Calculated properties

DFT-r2SCAN run on BaAg2GeS3Se (P21), -3% biaxial strain in the (100) plane finished: computed bandgap energy = 0.97 eV
DFT-PBEsol run on tetragonal IrTi₂Si₂ (P4/mbm) finished: computed bandgap energy = 0.00 eV
TASK run on orthorhombic Cl (Cmce) finished: computed bandgap energy = 3.07 eV
PBEsol+DMFT run on orthorhombic AlFe₃Mn₄ (Immm) finished: computed bandgap energy = 0.00 eV
HSE06+D3 run on 3R-GaSe finished: computed bandgap energy = 1.89 eV; vs experiment: band gap = 2.1 eV (Photoluminescence)
DFT-HSE06 run on monoclinic Ca₄Cd₂As₂BiSb (Cm) finished: computed bandgap energy = 1.11 eV
DFT-r2SCAN run on tetragonal Ga₃CuAs₂Se₂ (P4̄m2) finished: computed bandgap energy = 0.30 eV
AM05 run on monoclinic Sn₃HfO₈ (C2/m) finished: computed bandgap energy = 1.79 eV
DFT-PBEsol run on AuCuBr6 (R-3), -3% biaxial strain in the (0001) plane, other dimensions held finished: computed bandgap energy = 0.00 eV
r2SCAN+rVV10 run on monoclinic Pd₂Sr₂TeSeO₁₂ (C2) finished: computed bandgap energy = 2.07 eV
HSE06+D3(BJ) run on CN6O (Pnma), +2.25% biaxial strain in the (001) plane finished: computed bandgap energy = 4.91 eV
DFT (LDA) run on tetragonal PdPtHf₄ (P4/mmm), under biaxial strain of +1.5% in the (001) plane finished: computed bandgap energy = 0.00 eV